DFT results

[PBEsol] cubic double perovskite AlO6Sr2Ta, uniaxially strained by +2.4% along [001]: volume = 12 Å3/atom
[MACE-MPA-0+D3(BJ) (machine-learned potential)] orthorhombic BeCd2O3 (Imm2, no. 44), ε_biax = -1.6% in the (001) plane: volume = 12 Å3/atom
[PBEsol] tetragonal BaO6Pb2Ti (P4mm, no. 99): volume = 15 Å3/atom
[B1WC] monoclinic AuBaO2 (C2/m, no. 12): volume = 17 Å3/atom
[MS2] rock-salt GaN (Fm-3m, no. 225), ε_biax = -1% in the (111) plane: volume = 9 Å3/atom; vs experiment: unstrained GaN (P63mc): volume 11.52 Å³/atom (diffraction)
[PBEsol] Ge3N2O3 (Cmcm): volume = 11 Å3/atom
[r2SCAN] rhombohedral AgI6LiPb2 (R3, no. 146), under an applied pressure of 2 GPa: volume = 35 Å3/atom
[HSE06] rhombohedral As2BiH3Sr3Zn3 (R3, no. 146): volume = 20 Å3/atom
[r2SCAN] tetragonal BaCd2P2 (I4/mmm, no. 139): volume = 25 Å3/atom
[r²SCAN+D3(BJ)] hexagonal BCTa2 (P-6m2, no. 187): volume = 14 Å3/atom
[SevenNet-0 (machine-learned potential)] monoclinic P4ReTaW2 (C2, no. 5): volume = 15 Å3/atom
[r²SCAN50] TaMnIrAl (F-43m), +0.75% uniaxial strain along [111]: volume = 14 Å3/atom